Computed values

| crystal | space group | case | theory | remark | result | experiment |
|---|---|---|---|---|---|---|
| FeMo<sub>2</sub>Mn | No. 216 | - | MACE-MPA-0 (machine-learned potential) | without LO-TO splitting | highest-frequency Γ mode without LO–TO splitting 221 cm^-1 | - |
| K<sub>2</sub>Zn<sub>2</sub>AsSb | No. 187 | - | HSE06 hybrid DFT | - | E<sub>form</sub> -0.49 eV per atom | - |
| Ni<sub>2</sub>HfGe<sub>2</sub> | No. 139 | - | MACE-MPA-0 (machine-learned potential) | - | bulk modulus 160 GPa | - |
| Sn<sub>2</sub>S<sub>2</sub>SeTe | No. 156 | - | rMS-RPBEl | doubtful: it includes the strain energy of another functional's geometry | E<sub>form</sub> -0.16 eV per atom | - |
| Al2S3 | Imm2 | - | DFT (PBEsol) | - | Debye temperature from elastic wave velocities 362.0 K | - |
| Mg<sub>2</sub>Cd<sub>2</sub>Zn<sub>2</sub>Se<sub>5</sub>S | No. 5 | - | optB88-vdW | doubtful: it includes the strain energy of another functional's geometry | excess enthalpy over a mechanical mixture of Imm2 MgCdZnS<sub>3</sub> and Imm2 MgCdZnSe<sub>3</sub> -0.546 meV/atom | - |
| Pb2SnS2Te | P-3m1 | at 6 GPa | HSE06 hybrid DFT | - | theoretical band-gap energy 0.17 eV | - |
| KBaOH | No. 129 | - | DFT (PBEsol) | doubtful | m<sub>h</sub>* (harmonic average over directions) 8.338 m0 | - |
| In<sub>3</sub>AlO<sub>6</sub> | No. 187 | - | rSCAN | - | electron band mass 0.24 m0 | - |
| Sr<sub>2</sub>SSe | No. 123 | - | SCAN | - | V/N 29.1 Å^3/atom | - |
| L10 CoPt | No. 123 | - | DFT-LDA | - | net spin moment 1.03 μB per atom | net moment 1.2 μB/atom |
| BaCaBiSbO<sub>6</sub> | No. 146 | - | r2SCAN meta-GGA | - | electron band mass 0.47 m0 | - |
| Au<sub>2</sub>Cu<sub>2</sub>SnSb | No. 107 | (001) in-plane biaxial strain of +2%, no out-of-plane cell relaxation | r2SCAN meta-GGA | doubtful | energy difference ΔE with respect to the unstrained lattice 8.379 meV/atom | - |
| LiIn<sub>3</sub>As<sub>2</sub>Te<sub>2</sub> | No. 115 | - | DFT (PBEsol) | - | elastic tensor component C<sub>13</sub> 28.15 GPa; elastic tensor component C<sub>33</sub> 47.92 GPa; elastic tensor component C<sub>44</sub> 14.96 GPa; ν<sub>VRH</sub> 0.318; polycrystalline longitudinal sound velocity 3.337 km s⁻¹; transverse elastic wave velocity in the polycrystal 1.723 km s⁻¹ | - |
| Ag<sub>2</sub>CuSbSe<sub>4</sub> | No. 82 | - | r2SCAN+D3(BJ) | - | V/N 25.3 Å^3/atom | - |
| Ba2H3Br | P-3m1 | - | r2SCAN+D3(BJ) | - | ε(0) 10.1 | - |